Calculated properties

When TiSnS4 [P-4m2, #115] is calculated with PBEsol (remark: doubtful), the N(E) within ~0.2 eV of E_F is 0.104 states/eV per atom.

We ran PBE+D3 on SbGaSe2Te [Cm] (+2% biaxial strain in the (100) plane, other dimensions held) (remark: doubtful) and found that its N(E) within ~0.2 eV of E_F is 0.141 states/eV per atom.

When SrRuO3 [Imma] (+1.5% shear strain between [010] and [100]) is calculated with PBEsol, the N(E) within ~0.2 eV of E_F is 0.494 states/eV per atom, the DOS spin polarization near E_F is -20.71 %, the maximum local spin moment is 0.950 μB, the energy difference ΔE with respect to the unstrained lattice is 0.066 meV/atom and the shear stress σ_s is 0.155 GPa. Experimentally, unstrained SrRuO3 (Pnma) has an ordered moment of 1.4 μB (for Ru, neutron powder diffraction).

We ran PW91 on AuInSn [Cm] and found that its N(E) within ~0.2 eV of E_F is 0.322 states/eV per atom.

When Nb2S3Te [P3m1, #156] is calculated with rev-vdW-DF2, the N(E) within ~0.2 eV of E_F is 0.997 states/eV per atom.

We ran PBEsol on InGa2SbAs2 [P3m1] (remark: doubtful) and found that its N(E) within ~0.2 eV of E_F is 0.031 states/eV per atom.

When Ti2VMn2Zn3 [Amm2, #38] ((001)-plane biaxial strain: +3%) is calculated with revPBE (remark: doubtful), the N(E) within ~0.2 eV of E_F is 0.718 states/eV per atom, the DOS spin polarization near E_F is 18.58 % and the maximum local spin moment is 2.542 μB.

When CoRh [Cmcm, #63] is calculated with PBE (remark: not the ground state), the N(E) within ~0.2 eV of E_F is 1.437 states/eV per atom, the average electron speed at the Fermi level is 2.128 10⁵ m/s, the DOS spin polarization near E_F is 11.24 % and the maximum local spin moment is 1.765 μB.

When CrTeO6 [P4mm, #99] is calculated with PBEsol, the N(E) within ~0.2 eV of E_F is 0.137 states/eV per atom.

We ran r2SCAN on AuCuSn2 [Pmma, #51] and found that its N(E) within ~0.2 eV of E_F is 0.332 states/eV per atom.

When LiAg2Ge [Fm-3m] is calculated with PW91, the N(E) within ~0.2 eV of E_F is 0.253 states/eV per atom and the average electron speed at the Fermi level is 9.872 10⁵ m/s.

We ran PBEsol on Hf4CN3 [Pm-3m, #221] and found that its N(E) within ~0.2 eV of E_F is 0.265 states/eV per atom.

When Zr2InC MAX phase [P6_3/mmc, #194] (ε_biax = +2% in the (0001) plane, all other strains zero) is calculated with rSCAN (remark: doubtful: the average over energy may be far from the value at the Fermi level itself, and can even change the other way), the N(E) within ~0.2 eV of E_F is 0.272 states/eV per atom.

We ran PBE+rVV10L on Ti2Ir3Pt3B2 [P4mm, #99] (12 GPa) and found that its N(E) within ~0.2 eV of E_F is 0.512 states/eV per atom.

We ran PBEsol on Ti6GaSb [P-6m2] (at 2.5 GPa) and found that its N(E) within ~0.2 eV of E_F is 1.003 states/eV per atom.

We ran r²SCAN+SOC on Th3Al2 [P4/mbm, #127] ((001)-plane biaxial strain: +3%) and found that its N(E) within ~0.2 eV of E_F is 1.110 states/eV per atom, its energy difference ΔE with respect to the unstrained lattice is 15.53 meV/atom and its avg. in-plane stress (+ = tension) is 3.141 GPa.

We ran MS2 on VPt2Se4Te2 [P-3m1, #164] (4 GPa) and found that its N(E) within ~0.2 eV of E_F is 0.316 states/eV per atom, its DOS spin polarization near E_F is 45.73 % and its maximum local spin moment is 1.753 μB.

We ran PBE on FePt2Li [P4/mmm, #123] (with the lattice vectors of FePt2Ni) and found that its N(E) within ~0.2 eV of E_F is 0.706 states/eV per atom, its average electron speed at the Fermi level is 3.897 10⁵ m/s, its DOS spin polarization near E_F is -47.67 % and its maximum local spin moment is 3.034 μB.

We ran PBEsol on TaWCo6 [P4/mmm, #123] and found that its N(E) within ~0.2 eV of E_F is 0.976 states/eV per atom and its maximum local spin moment is 0.000 μB.

We ran PBE on VNbO4 [Cmmm, #65] and found that its N(E) within ~0.2 eV of E_F is 0.557 states/eV per atom, its DOS spin polarization near E_F is 84.49 % and its maximum local spin moment is 1.597 μB.

We ran r2SCAN on fluorite PrO2 [Fm-3m] (at 4 GPa) and found that its N(E) within ~0.2 eV of E_F is 1.557 states/eV per atom, its average electron speed at the Fermi level is 0.892 10⁵ m/s, its DOS spin polarization near E_F is 100 % and its maximum local spin moment is 1.229 μB. Experimentally, PrO2 (Fm-3m) at ambient pressure has an ordered moment of 0.6 μB (for Pr, low temperature, approximate value).

When CoBi2GeO6 [R3] (-0.75% biaxial strain in the (0001) plane) is calculated with LDA+U, the N(E) within ~0.2 eV of E_F is 0.482 states/eV per atom, the DOS spin polarization near E_F is -100 % and the maximum local spin moment is 2.588 μB.

When TaWCN [Pmm2, #25] is calculated with PBE, the N(E) within ~0.2 eV of E_F is 0.078 states/eV per atom.

We ran PBE on MnRhCoSn [F-43m] (at 15 GPa) (remark: doubtful) and found that its N(E) within ~0.2 eV of E_F is 0.257 states/eV per atom and its DOS spin polarization near E_F is 82.48 %.